First-principles data

Formula, Symmetry, Functional, Remark, Result, measured
monoclinic O₄VZr, "P2/c, #13", Boltzmann equation in the hybrid HSE06, without scattering by spins, "HSE06 anisotropy ratio (max/min) of the lattice thermal conductivity at 300 K 1.78; smallest principal value of the lattice thermal conductivity tensor at 300 K (HSE06) 5.75 W m⁻¹ K⁻¹; average κ_L at 300 K (HSE06, BTE) 8.29 W m⁻¹ K⁻¹", -
monoclinic Ca₂Mn₃O₈, "C2/m, #12", Boltzmann equation in the hybrid HSE06, without scattering by spins, "HSE06 anisotropy ratio (max/min) of the lattice thermal conductivity at 300 K 1.76; smallest principal value of the lattice thermal conductivity tensor at 300 K (HSE06) 12.01 W m⁻¹ K⁻¹; average κ_L at 300 K (HSE06, BTE) 17.07 W m⁻¹ K⁻¹", -
monoclinic B₂Cu₂O₆Zn, "P2₁/c, #14", Boltzmann equation in the hybrid HSE06, without scattering by spins, HSE06 anisotropy ratio (max/min) of the lattice thermal conductivity at 300 K 2.94; smallest principal value of the lattice thermal conductivity tensor at 300 K (HSE06) 1.28 W m⁻¹ K⁻¹, -
ilmenite-type manganese metastannate, "R3̄, #148", Boltzmann equation in the hybrid HSE06, without scattering by spins, "HSE06 anisotropy ratio (max/min) of the lattice thermal conductivity at 300 K 1.33; smallest principal value of the lattice thermal conductivity tensor at 300 K (HSE06) 6.61 W m⁻¹ K⁻¹; average κ_L at 300 K (HSE06, BTE) 8.04 W m⁻¹ K⁻¹", -
triclinic La₄MgMo₂O₁₂, "P1̄, #2", Boltzmann equation in the hybrid HSE06, without scattering by spins, "HSE06 anisotropy ratio (max/min) of the lattice thermal conductivity at 300 K 1.3; smallest principal value of the lattice thermal conductivity tensor at 300 K (HSE06) 1.82 W m⁻¹ K⁻¹; average κ_L at 300 K (HSE06, BTE) 2.17 W m⁻¹ K⁻¹", -
O'3-sodium nickel oxide, "C2/m, #12", Boltzmann equation in the hybrid HSE06, without scattering by spins, "HSE06 anisotropy ratio (max/min) of the lattice thermal conductivity at 300 K 4.41; smallest principal value of the lattice thermal conductivity tensor at 300 K (HSE06) 7.56 W m⁻¹ K⁻¹; average κ_L at 300 K (HSE06, BTE) 17.53 W m⁻¹ K⁻¹", -
zircon-type gadolinium vanadate, -, Boltzmann equation in the hybrid HSE06, without scattering by spins, "HSE06 anisotropy ratio (max/min) of the lattice thermal conductivity at 300 K 1.26; smallest principal value of the lattice thermal conductivity tensor at 300 K (HSE06) 7.10 W m⁻¹ K⁻¹; average κ_L at 300 K (HSE06, BTE) 7.71 W m⁻¹ K⁻¹", "thermal conductivity 10.5 W/(m K) (along c, 295 K, quasi-one-dimensional flash method)"
triclinic AgF₆Sn, "P1̄, #2", Boltzmann equation in the hybrid HSE06, without scattering by spins, "HSE06 anisotropy ratio (max/min) of the lattice thermal conductivity at 300 K 2.47; smallest principal value of the lattice thermal conductivity tensor at 300 K (HSE06) 0.96 W m⁻¹ K⁻¹; average κ_L at 300 K (HSE06, BTE) 1.73 W m⁻¹ K⁻¹", -
monoclinic EuGd₂Te₄, "P2/m, #10", Boltzmann equation in the hybrid HSE06, without scattering by spins, "HSE06 anisotropy ratio (max/min) of the lattice thermal conductivity at 300 K 1.74; smallest principal value of the lattice thermal conductivity tensor at 300 K (HSE06) 1.72 W m⁻¹ K⁻¹; average κ_L at 300 K (HSE06, BTE) 2.47 W m⁻¹ K⁻¹", -
monoclinic BaCu₂O₁₀PtSr₂Y₂, "Cm, #8", Boltzmann equation in the hybrid HSE06, without scattering by spins, "HSE06 anisotropy ratio (max/min) of the lattice thermal conductivity at 300 K 1.58; smallest principal value of the lattice thermal conductivity tensor at 300 K (HSE06) 1.53 W m⁻¹ K⁻¹; average κ_L at 300 K (HSE06, BTE) 2.09 W m⁻¹ K⁻¹", -
NiHfBr6, P-31c, Boltzmann equation in the hybrid HSE06+D3, without scattering by spins, "HSE06 anisotropy ratio (max/min) of the lattice thermal conductivity at 300 K 2.99; smallest principal value of the lattice thermal conductivity tensor at 300 K (HSE06) 0.64 W m⁻¹ K⁻¹; average κ_L at 300 K (HSE06, BTE) 1.48 W m⁻¹ K⁻¹", -
monoclinic CuMnO₂, -, Boltzmann equation in the hybrid HSE06, without scattering by spins, "HSE06 anisotropy ratio (max/min) of the lattice thermal conductivity at 300 K 3.43; smallest principal value of the lattice thermal conductivity tensor at 300 K (HSE06) 9.65 W m⁻¹ K⁻¹; average κ_L at 300 K (HSE06, BTE) 24.74 W m⁻¹ K⁻¹", -
monoclinic Mo₂O₆Sc, "P2₁, #4", Boltzmann equation in the hybrid HSE06, without scattering by spins, "HSE06 anisotropy ratio (max/min) of the lattice thermal conductivity at 300 K 1.23; smallest principal value of the lattice thermal conductivity tensor at 300 K (HSE06) 8.69 W m⁻¹ K⁻¹; average κ_L at 300 K (HSE06, BTE) 9.61 W m⁻¹ K⁻¹", -
monoclinic FeMnO₆Y₂, "P2₁/c, #14", Boltzmann equation in the hybrid HSE06, "without scattering by spins, k-mesh untested", "HSE06 anisotropy ratio (max/min) of the lattice thermal conductivity at 300 K 1.39; smallest principal value of the lattice thermal conductivity tensor at 300 K (HSE06) 3.20 W m⁻¹ K⁻¹; average κ_L at 300 K (HSE06, BTE) 3.75 W m⁻¹ K⁻¹", -